First-principles data

Formula, Space group, Functional, Result, expt.
o-silicon monophosphide, -, rev-vdW-DF2, volume 20.5 Å³ per atom, "volume 20.64 Å³/atom (293 K, diffraction)"
Zr2ScNi3 intermetallic, Immm, DFT (PBEsol), energy of formation -0.43 eV per atom, -